Computed values

intermetallic Mn4Pt2ZnCu in C222 by DFT-PBEsol -> net spin moment 0.02 μB/atom
intermetallic CaAuMg3 in I4mm by HSE12+SOC -> calculated band gap Eg 0.00 eV
vanadium copper nitride (V3CuN) in Pm-3m, in the unit cell of Co3CuN by PET-OMat-S (machine-learned potential) -> G_VRH 89.28 GPa, VRH-averaged elastic modulus E 248.4 GPa, stiffness matrix element C11 631.8 GPa, stiffness matrix element C12 253.5 GPa, stiffness matrix element C44 51.14 GPa, VRH Poisson's ratio 0.391
InAl5SbAs5 in P3m1 by TASK -> calculated smallest valence-to-conduction band gap at the same k-point 1.772 eV
Zr2Sn in P63/mmc by AM05 -> calculated band gap Eg 0.00 eV
Ca2Cr2O5 in P4/mmm by DFT (r2SCAN) (remark: not the ground state) -> theoretical density 4.134 g cm⁻³, average nearest-neighbor distance 2.046 Å, cell length a 3.820 Å, c lattice constant 7.271 Å, ⟨d⟩ from the Cr site to its 5 NNs 1.912 Å
chromium hydride (CrH3) in Pm-3m by r2SCAN-L -> density of states within about 0.2 eV of the Fermi energy 0.228 states/eV per atom, mean Fermi velocity ⟨vF⟩ 4.761 10⁵ m/s, spin polarization near the Fermi level -15.76 %, max. atomic spin moment ms 2.564 μ_B
Ag2ZnSiO4 in Pc, (010) biaxial strain, ε = +1% by DFT-PBEsol -> strain energy Es 1.165 meV atom⁻¹, average of the two in-plane principal stresses (tension taken as positive) 1.590 GPa
barium strontium lead sulfide (BaSrPb2S4) in P2/m by DFT (LDA) -> conduction-band effective mass 0.26 m_e
potassium tantalum niobium oxide (K2TaNbO6) in Imm2 by mBEEF (remark: doubtful: it includes the strain energy of another functional's geometry) -> E_form -2.82 eV atom⁻¹
CSe2 in Cmce by DFT (LDA) (remark: doubtful: it includes the strain energy of another functional's geometry) -> ΔE relative to P42/mnm -24.93 meV atom⁻¹
rock-salt SnSe in Fm-3m, NaCl-type starting structure by r2SCAN+rVV10 -> mean atomic volume 26.7 A^3/atom [measured: volume = 27.27 Å³/atom (diffraction)]
Sc6PSb5 in C2/m, in the unit cell of Sc6PAs5 by DFT (r2SCAN) -> average nearest-neighbor distance 2.647 Å, ⟨d⟩ from the Sb site to its 6 NNs 2.761 Å
chromium indium telluride (CrInTe4) in P2/m, [010] axis strained uniaxially by -3% by hybrid DFT (HSE06) (remark: doubtful: it relaxed to a cell whose proportions differ from the given one's by over 8%) -> net spin moment 0.00 μB/atom
yttrium gallium nitride (YGaN2) in R-3m by SevenNet-0 (machine-learned potential) -> mean atomic volume 12.2 A^3/atom
calcium copper silicide (CaCu3Si2) in P6/mmm by DFT (LDA) (remark: doubtful: it includes the strain energy of another functional's geometry) -> E_form -0.27 eV atom⁻¹
titanium zirconium ruthenium nitride (Ti2ZrRuN4) in P-6m2 by DFT (LDA) (remark: doubtful: it includes the strain energy of another functional's geometry) -> E_form -1.22 eV atom⁻¹
β-PbO in Pbcm, [001] axis strained uniaxially by -1.6% by r2SCAN+D3(BJ) -> strain energy Es 1.452 meV atom⁻¹, σ_uniaxial (tensile > 0) -1.438 GPa
cesium gold hydride (Cs4AuH3) in Fmmm by r2SCAN50 -> calculated band gap Eg 4.55 eV
Ba2CaMgCd2Sb2As2 in Cm by DFT-PBEsol (remark: doubtful: the gap is so narrow that the bands may be inverted) -> reciprocal of the direction-averaged inverse hole effective mass 0.173 m_e
magnesium hafnium zirconium nitride (Mg2HfZrN4) in P2/m, (001) biaxial strain, ε = -2% by DFT-PBEsol -> reciprocal of the direction-averaged inverse hole effective mass 0.467 m_e, strain energy Es 13.26 meV atom⁻¹, average of the two in-plane principal stresses (tension taken as positive) -9.811 GPa
intermetallic RuRhCo2Al4 in I4/mmm, (001) biaxial strain, ε = -1.5% by DFT-PBEsol -> density of states within about 0.2 eV of the Fermi energy 0.280 states/eV per atom, strain energy Es 6.987 meV atom⁻¹, average of the two in-plane principal stresses (tension taken as positive) -6.213 GPa
tin platinum selenide (SnPt2Se6) in C2/m, [010] axis strained uniaxially by -0.5% by PET-MAD-S 1.6+D3(BJ) (machine-learned potential) -> mean atomic volume 23.3 A^3/atom
InAl3As2P2 in Pm by LAK -> mean atomic volume 23.5 A^3/atom